formula & symmetry & system & theory & result & experiment \\
\hline
TaMoO$_4$ & Cmmm & (0 1 0) surface & r2SCAN meta-GGA & surface energy σ 0.89 J/m² & - \\
Ca$_2$Sb$_2$O$_7$ & Imma & - & r2SCAN meta-GGA & magnetic moment 0.00 μB/atom & - \\
1T-ZrS$_2$ & P-3m1 & - & r2SCAN meta-GGA & cell volume per atom 24.0 A^3/atom & - \\
Sr2Mg3H10 & C2/m & - & HSE06 hybrid DFT & calculated direct gap E$_g$^dir 4.17 eV; calculated band-gap energy (incl. SOC) 3.88 eV & - \\
Sc4PdZn3 & P4/mmm & (110) surface & r2SCAN meta-GGA & WF 3.82 eV & - \\
Ag$_4$Bi$_2$O$_5$ & Pnna & - & r2SCAN meta-GGA & B$_0$ 42 GPa & - \\
Cu$_{12}$SnVAs$_2$S$_{16}$ & I-42m & - & r2SCAN meta-GGA & B$_0$ 83 GPa & - \\
MnPt$_4$Cu$_3$ & I4/mmm & - & r2SCAN meta-GGA & mass per unit volume 15.48 g/cm3; decomposition energy ΔE$_d$ (compound minus competing phases) 7 meV per atom; cohesive energy E$_c$ 5.04 eV per atom; total DOS at the Fermi energy 0.41 per eV per atom & - \\
BaInAlTe$_4$ & I222 & - & r2SCAN+rVV10 & shear modulus G 16 GPa; Young's modulus 40 GPa & - \\
Y$_4$RuGa$_{12}$ & Im-3m & (1 1 0) surface & r2SCAN meta-GGA & surface energy σ 1.29 J/m² & - \\
HIO3 & P212121 & - & r2SCAN meta-GGA & B$_0$ 22 GPa & - \\
delta-K$_3$AlF$_6$ & - & - & r2SCAN meta-GGA & formation energy from the elements -3.42 eV per atom & K3AlF6 (tetragonal, I41/a): formation enthalpy = -3326.3 kJ/mol (298 K) \\
ferrite (Fe) & - & - & r2SCAN meta-GGA & B$_0$ 177 GPa & bulk modulus = 167 GPa (α (bcc), 300 K) \\
Ni3P & Pm-3m & - & r2SCAN meta-GGA & cell volume per atom 10.4 A^3/atom & Ni3P (I-4): volume = 10.98 Å³/atom (diffraction) \\
Sr$_2$Co$_4$GaSi$_3$ & P4mm & - & r2SCAN meta-GGA & volumetric strain ΔV/V$_0$ due to filling with H 2.0 %; average binding energy of interstitial H 0.07 eV; moles of H atoms taken up per mole of host formula units 2; E$_{hull}$ of the H-filled phase (that phase excluded from the hull) 166 meV per atom; hydrogen-induced volume expansion per H atom 1.7 Å³ & - \\
NbMo$_5$ & Cmmm & (1 3 0) surface & r2SCAN meta-GGA & surface energy σ 3.14 J/m² & - \\